PET-OMat-S (machine-learned potential) run on GaIn3N4 in P3m1 finished: cell volume per atom = 15.0 Å³/atom
DFT-PBEsol run on O9Pb3SnTi2 in P4mm finished: electron band mass = 0.78 mₑ
MACE-MPA-0+D3(BJ) (machine-learned potential) run on CoIrSi2 in P2_1, +1.2% (001) biaxial strain finished: cell volume per atom = 11.9 Å³/atom
MACE-MPA-0+D3(BJ) (machine-learned potential) run on AlGa2N5Sc2 in C2/m (remark: without LO-TO splitting) finished: top zone-centre optical mode = 633 cm^-1
DFT-PBEsol run on O6PbSnSrTi in P4/mmm finished: cell volume per atom = 12.7 Å³/atom
PET-OMat-S (machine-learned potential) run on Fe2Co3Ag3 in P4mm finished: lowest optical-branch frequency at the BZ center (negative for an imaginary mode) = 89.28 cm^-1
DFT-PBE run on PbGa in I-4m2 finished: electronic DOS in a window of about ±0.2 eV centered on the Fermi energy = 0.602 states/eV per atom, average Fermi velocity = 10.14 10⁵ m/s
HSEsol run on InN2Sc in R-3m finished: computed band-gap energy = 3.05 eV
RPBE run on Cd2HfO6Sn in I4/m (remark: doubtful: it includes the strain energy of another functional's geometry) finished: heat of formation = -1.68 eV per atom
DFT-PBE run on HfMoN2 in P-6m2, (0001) in-plane biaxial strain of -4.5%, no out-of-plane cell relaxation finished: electronic DOS in a window of about ±0.2 eV centered on the Fermi energy = 0.327 states/eV per atom, average Fermi velocity = 4.908 10⁵ m/s, E_strained − E_unstrained = 111.7 meV/atom, average in-plane normal stress (+ tensile, − compressive) = -35.49 GPa
DFT-PBEsol run on cubic perovskite BTO finished: relative energy E_rel (reference: Amm2 structure) = 3.47 meV/atom
DFT-PBEsol run on wurtzite GaP in P63mc finished: cell volume per atom = 20.1 Å³/atom; vs experimental value: GaP (F-43m): volume = 20.24 Å³/atom (diffraction)